1. TlAlPo2 in I4/mcm: r²SCAN+SOC r2SCAN gap with the coupling 0.10 eV
2. monoclinic Ca2Rb2S6U in C2/m, No. 12: r²SCAN+SOC r2SCAN gap with the coupling 1.16 eV
3. C7H16N8O4S2 in C2: r²SCAN+SOC r2SCAN gap with the coupling 3.49 eV
4. trigonal MoS2Se2W in P3m1, No. 156: r²SCAN+SOC r2SCAN gap with the coupling 0.43 eV; vs measured: MoS2Se2W (alloy, P63/mmc): optical gap = 1.74 eV (nanostructure, UV-Vis absorbance)
5. peretaite (CaSb4O4(SO4)2(OH)2·2H2O): r²SCAN+SOC r2SCAN gap with the coupling 4.14 eV
6. tetragonal La4N5Y in I4, No. 79: r²SCAN+SOC r2SCAN gap with the coupling 0.46 eV
7. orthorhombic C4H7N2O3PZn in P2_12_12_1, No. 19: r²SCAN+SOC r2SCAN gap with the coupling 5.13 eV
8. monoclinic C10H9ClN2O4 in P2_1, No. 4: r²SCAN+SOC r2SCAN gap with the coupling 2.16 eV